Computed values

formula	space group	system	expt.	functional	remark	result
tetragonal Sc2RuAuC	#123	-	-	r²SCAN	-	quadrupole coupling size (Ru) 308 MHz; highest NQR line (Ru) 92.3 MHz; field gradient Vzz (C) -2.49 ×10²¹ V/m²; field gradient's asymmetry (C) 0.00
tetragonal Rb2KSbSe4	#121	-	-	r²SCAN+rVV10 shifted to the HSE06 gap	-	refractive index at 589 nm (across c) 2.32; refractive index at 589 nm (along c) 2.33
Ag2MgTiSe4	I-4	-	-	r²SCAN+rVV10	-	electron density of states mass 1.9 m_e; effective density of conduction states at 300 K 6.7e+19 per cm³; distance to the next conduction band 0.05 eV; hole mass 1.2 m_e; hole density of states mass 2.7 m_e; effective density of valence states at 300 K 1.1e+20 per cm³
tetragonal YTa4C4	#87	-	-	r²SCAN	-	resistivity times mean free path along worst axis 28.2 ×10⁻¹⁶ Ω m²
monoclinic C6H8AgN3O2	#4	-	-	r²SCAN+SOC	-	valence spin splitting 0.00 meV; conduction spin splitting 7 meV
tetragonal Ni8Ir	#139	recoil-free γ-ray resonance absorption by iridium-193	-	r²SCAN	-	isomer shift against Ir metal (Ir) 1.05 mm/s
VFe5Al2	I4/mmm	-	-	r²SCAN	-	wavelength (dip in reflectance) 660 nm; reflectance (dip in reflectance) 52 %
AgAu3InGa	P21/m	-	-	r²SCAN	-	field gradient Vzz (Ga) -5.43 ×10²¹ V/m²; field gradient's asymmetry (Ga) 0.92; quadrupole coupling size (Ga) 22.5 MHz; highest NQR line (Ga) 12.7 MHz
cubic Be3Mn4Ge3O12S	#218	-	-	r²SCAN+U	-	mean Bader basin volume (Be) 1.4 Å³; mean Bader basin volume (Mn) 13.1 Å³; mean Bader basin volume (Ge) 7.9 Å³; mean Bader basin volume (O) 15.6 Å³; mean Bader basin volume (S) 35.1 Å³
orthorhombic K2SnTe3	#64	-	volume 36.01 Å³/atom (170 K, diffraction)	r²SCAN+rVV10	-	volume 35.7 Å³/atom
La3Ga4Al2	C2/m	-	-	r²SCAN	-	interband ε2 (3 eV) 14; interband ε2 (5 eV) 9.2
orthorhombic La2Rh3	#43	-	-	r²SCAN	-	field gradient Vzz (La) 8.65 ×10²¹ V/m²; field gradient's asymmetry (La) 0.53; quadrupole coupling size (La) 43.1 MHz; highest NQR line (La) 8.97 MHz
holmium orthoferrite (HoFeO3)	-	-	ordered moment 4.6 μB (for Fe, 43 K)	HSE	4f moments left out	sizes of the largest moments within atomic spheres (Fe) 3.98 μB
tetragonal BaCuBr4	#119	-	-	r²SCAN+rVV10	-	hole mass (in the ab plane) 1.5 m_e
ScIr2Ga	P4/mmm	-	-	r²SCAN	-	quadrupole coupling size (Ga) 12.7 MHz; highest NQR line (Ga) 6.37 MHz
trigonal RbNaOsF6	#149	-	-	r²SCAN	-	magnetisation 0.14 T
triclinic C10H8ClNO	#2	-	-	HSE	-	calculated least direct gap 3.94 eV; calculated band gap with spin-orbit coupling 3.88 eV
MnCo4Ga3	Pmmm	-	-	r²SCAN	-	field gradient Vzz (Mn) -1.97 ×10²¹ V/m²; field gradient's asymmetry (Mn) 0.27; quadrupole coupling size (Mn) 15.8 MHz; highest NQR line (Mn) 4.66 MHz
monoclinic GdP5	#11	-	-	r²SCAN	-	elastic constant (C11) 105 GPa; elastic constant (C12) 38.3 GPa; elastic constant (C13) 35.2 GPa; elastic constant (C22) 172 GPa; elastic constant (C23) 35.8 GPa; elastic constant (C33) 141 GPa
rhombohedral silicon phosphide	#160	-	SiP (Cmc21): density 2.4 g/cm³ (powder)	r²SCAN+rVV10	-	energy above hull 0.0 meV/atom; cohesive energy 4.35 eV/atom; density 2.38 g/cm³
orthorhombic Cu6Au5In	#65	-	-	r²SCAN	metallic, and in good metals electrons carry most of the heat	bulk over shear modulus 4.66; longitudinal sound speed 3.68 km/s; transverse sound speed 1.50 km/s; mean sound speed 1.70 km/s; Debye temperature 206 K; minimum lattice thermal conductivity 0.62 W/(m K)
trigonal YInVCl6	#163	-	-	r²SCAN+U+rVV10	-	formation energy -1.89 eV/atom
C14H14O4	P21	-	-	r²SCAN	-	r2SCAN gap without the coupling 3.69 eV
orthorhombic La2CuIn3	#25	-	-	r²SCAN	-	elastic constant (C11) 63.4 GPa; elastic constant (C12) 42.1 GPa; elastic constant (C13) 41.4 GPa; elastic constant (C22) 127 GPa; elastic constant (C23) 39.9 GPa; elastic constant (C33) 127 GPa